Calculations on Al4AsP3 [P-43m] with DFT (PBEsol) yield a mean electron effective mass of 0.29 electron masses.
Calculations on rhombohedral tungsten disulfide with GLLB-SC yield a hole mass (harmonic mean over directions) of 0.633 m_e. Measurements on WS2 (single layer, P63/mmc) find a hole mass of 0.4 m_e (monolayer, film, 110 K, ARPES).
With DFT (PBE), we obtain for a WC-type tungsten mononitride(11-20) slab (d_slab = 14.3 Å) a mean distance to the nearest neighbour of 2.160 Å, a distance between the film's outermost nuclei of 12.76 Å and a shortest distance between two atoms of 2.105 Å.
With r2SCAN meta-GGA, we obtain for Al8CuPtW2 [P4/mmm] a lattice constant a of 6.184 Å and a lattice constant c of 5.623 Å.
With AM05, we obtain for Y_Ba in cubic barium fluoride (1/8 substitution) (remark: doubtful) a net spin moment of the cell of 0.111 μB and a largest spin moment on one atom of 0.015 μB.
With WC, we obtain for Nb4Ta2O15 [Cm] (remark: doubtful: it includes the strain energy of another functional's geometry) a formation energy of -2.73 eV per atom.
Calculations on the (10-11) surface of Li2SnN2 [P-3m1] (10.0 Å film) with PBE+D3(BJ) yield an electron affinity of 2.35 eV.
With DFT (PBE), we obtain for a Nb2As3P(100) slab [C2/m] (d_slab = 4.6 Å) a mean distance to the nearest neighbour of 2.603 Å, a distance between the film's outermost nuclei of 2.871 Å and a shortest distance between two atoms of 2.430 Å.
With WC, we obtain for a ZnGePAs(11-20) slab [R3m] (d_slab = 4.0 Å) an ionization potential of 5.45 eV.
With r2SCAN+rVV10, we obtain for V_Si^0 (site 2 of 2) in Ge2SiN4 [Pm] (42-atom supercell) a net spin moment of the cell of 4 μB and a largest spin moment on one atom of 0.774 μB.
Calculations on a Ru3Mo(0001) slab [P6_3/mmc] (d_slab = 12.9 Å) with DFT-LDA yield a surface energy of 2.93 J/m².
With vdW-DF-cx, we obtain for Hg2PI [R3m] (remark: doubtful) a density of states within about 0.2 eV of the Fermi level of 0.035 states/eV per atom.
With PBE+rVV10L, we obtain for a nanosheet of β-gallium(II) sulfide [P6_3/mmc] (3-layer) an ionization potential of 5.85 eV. As measured, GaS (P63/mmc) has an ionisation energy of 6.5 eV (ultraviolet photoemission in ultrahigh vacuum).
Calculations on a GaIn2P3(11-20) slab [P3m1] (d_slab = 6.1 Å) with DFT (PBEsol) yield a calculated smallest direct gap of 0.791 eV.
Calculations on a nanosheet of GaNiS2BrCl with r2SCAN meta-GGA yield a mean distance to the nearest neighbour of 2.333 Å, a height between the outermost atoms of 5.399 Å, a lattice constant a of 5.977 Å, a lattice constant b of 5.977 Å, a mean distance from Br to its 2 nearest neighbours of 2.476 Å and a mean distance from Cl to its 2 nearest neighbours of 2.336 Å.
With r2SCAN+rVV10, we obtain for Zr3C2 [R-3c] a density of states within about 0.4 eV of the Fermi level of 0.565 states/eV per atom.
Calculations on a neutral Nb vacancy in Ta2NbC3 [P-3m1] (24-atom cell) with DFT (PBE) yield a mean outward shift of the defect site's first shell of neighbours of 0.032 Å and a largest shift of a host atom of 0.107 Å.
With RPBE, we obtain for an InBP2(11-20) slab [R3m] (d_slab = 5.5 Å) a density of states within about 0.2 eV of the Fermi level of 0.109 states/eV per atom.
With HSE06 hybrid DFT, we obtain for a sheet of Cr2I2ClBr3 a largest spin moment on one atom of 3.100 μB.
Calculations on a LaAg2Mg(110) slab [Fm-3m] (d_slab = 5.0 Å) with DFT (PBEsol) yield a work function of 2.82 eV.
Calculations on a nanosheet of ZrHfS4 [C2/m] (layer number N = 1) with PBE+D3(BJ) (remark: doubtful) yield a mean electron effective mass of 0.47 electron masses.
With HSE06 hybrid DFT, we obtain for P_Se in Cd4S3Se [P3m1] (with 25% phosphorus) a calculated gap between filled and empty levels of 0.000 eV.
With DFT-LDA, we obtain for a sheet of BN [P-6m2] (1 layer) a cleavage energy of 0.16 J/m².
Calculations on Zr_V^0 in VZrF6 [I4/mmm] (32-atom supercell, referenced to the pure elements) with DFT (PBEsol) yield a formation energy of 0.05 eV.
Calculations on As substituting for P (next to 1 Ga and 3 In) in InGaPSb [P3m1] (1 in 8) with PBE+D3 (remark: doubtful: it includes the strain energy of another functional's geometry) yield a substitution energy of -0.02 eV.
Calculations on V_Na^0 in sodium hydride [I4/mmm] (32-atom simulation cell, +1% equibiaxial strain parallel to (001)) with DFT (PBEsol) yield a net spin moment of the cell of 0.979 μB and a largest spin moment on one atom of 0.071 μB.
Calculations on In2GaAl2P5 [R3m] with r2SCAN0 yield a calculated smallest direct gap of 2.883 eV.
Calculations on Ga_Sn in tetragonal tin monoxide (doped at 1 in 16, biaxially strained by -0.75% in the (001) plane) with r2SCAN meta-GGA yield a density of states within about 0.4 eV of the Fermi level of 0.085 states/eV per atom.
Calculations on a nanosheet of CdI2-type hafnium disulfide (2-layer) with DFT (PBEsol) yield an electron affinity of 5.31 eV.
Calculations on InOBr [Pmmn] with PBE+D3(BJ) yield a lattice constant a of 3.656 Å, a lattice constant b of 4.084 Å, a lattice constant c of 8.691 Å, a density of 5.394 g/cm³, a mean distance to the nearest neighbour of 2.328 Å and a mean spacing of the layers of 8.691 Å. When it is measured, a = 3.611 Å (quoted from ICSD 24059, on the paper's own axes).
With MACE-MPA-0 (machine-learned potential), we obtain for Ti3GaBe2 [P-3m1] a volume of 13.6 Å³ per atom.
Calculations on MnZnPCl [R3m] with MACE-MPA-0+D3(BJ) (machine-learned potential) (remark: not the ground state) yield a formation energy of -0.40 eV per atom.